First-principles data

r²SCANh run on alpha-Zn3P2 (space group P42/nmc) finished: volume = 18.3 Å³ per atom [experimental value: volume = 18.59 Å³/atom (diffraction)]
r²SCAN+D3 run on BeAlSiO4(OH) (space group P21/c) finished: lattice constant a = 4.618 Å, lattice constant b = 14.270 Å, lattice constant c = 4.765 Å, cell angle β = 100.22 degrees [experimental value: c = 4.633 Å (euclase, monoclinic, single crystal, 300 K, P21/a setting, single-crystal XRD, on the paper's own axes)]
B3LYP run on Fe3Si (space group Fm-3m) finished: net magnetic moment = 0.05 μB per atom [experimental value: saturation moment per atom = 1.2 μB (saturation magnetization)]
optB88-vdW run on alpha-MoSi2 (space group I4/mmm) finished: formation energy = -0.34 eV per atom [experimental value: formation enthalpy = -31 kcal/mol, or -0.448 eV/atom (298 K)]
r²SCAN0 run on LaCuOTe (space group P4/nmm) finished: calculated least direct gap = 3.19 eV [experimental value: band gap = 2.4 eV (powder, optical measurement)]
PBE+D3 run on magnesite (MgCO3) (space group R-3c) finished: bulk modulus = 108 GPa [experimental value: bulk modulus = 103 GPa (magnesite)]
vdW-DF-cx run on wurtzite CuH finished: volume = 7.8 Å³ per atom [experimental value: volume = 8.36 Å³/atom (diffraction)]
HSE06, corrected for spin-orbit coupling run on Cu2SnS3 (space group Cc) finished: formation energy = -0.43 eV per atom [experimental value: formation enthalpy = -264 kJ/mol (from its formation enthalpy from sulphides)]
RPBE run on Tl3VS4 (space group I-43m) finished: formation energy = -0.63 eV per atom
r2SCAN meta-GGA run on columbite CaNb2O6 finished: volume = 12.6 Å³ per atom [experimental value: volume = 12.41 Å³/atom (diffraction)]
GGA-PBEsol run on BIBO (BiB3O6) (remark: of the electrons alone, at long wavelengths) finished: refractive index = 1.87, birefringence = 0.195 [experimental value: refractive index = 1.784 (single crystal, at 1064 nm, middle principal value, 298 K)]
GGA-PBEsol run on fluorite-type LuH2 (space group Fm-3m) finished: volume = 10.2 Å³ per atom [experimental value: volume = 10.62 Å³/atom (diffraction)]